Calculated properties

We ran HSE06@PBE on Ga4PAs3 in P3m1 and found that its theoretical band gap Eg is 1.18 eV. Measurements on Ga4PAs3 (alloy, F-43m) find a band gap of 1.72 eV (film, photoluminescence).
We ran GFN1-xTB (tight binding) on ZrS2 in Pca21 and found that its theoretical band gap Eg is 0.67 eV. Measurements on ZrS2 (P-3m1) find a band gap of 1.7 eV.